First-principles data

wurtzite InAs in P63mc by DFT (PBEsol) -> K_0 55 GPa [experiment: InAs (F-43m): bulk modulus 57.9 GPa (from measured elastic constants)]
RbAgCuBr4 in No. 119 by PET-OMat-S (machine-learned potential) -> K_0 16 GPa
Ru3Co2Ga5 in No. 166 by SevenNet-0 (machine-learned potential) -> K_0 183 GPa
Na4AuCuP2 in No. 12 by SevenNet-0 (machine-learned potential) -> K_0 37 GPa
GaAl3 in Cmmm by PET-OMat-S (machine-learned potential) -> K_0 65 GPa
Li5GaN2Te in No. 123 by DFT-LDA -> K_0 45 GPa
rock salt vanadium carbide by revPBE -> K_0 297 GPa
ordered Sr0.5Ba0.5F2 in No. 123 by DFT (PBE) -> K_0 59 GPa
HfZrTiN3 in No. 156 by PET-MAD-S 1.6 (machine-learned potential) -> K_0 221 GPa
bismuth antimonide in No. 160 by DFT (PBE) -> K_0 32 GPa
zinc-blende BP in F-43m by AM05 -> K_0 167 GPa [experiment: bulk modulus 174 GPa (diamond-like)]
ceria (CeO2) in Fm-3m by DFT (PBEsol) -> K_0 193 GPa [experiment: bulk modulus 220 GPa (fluorite)]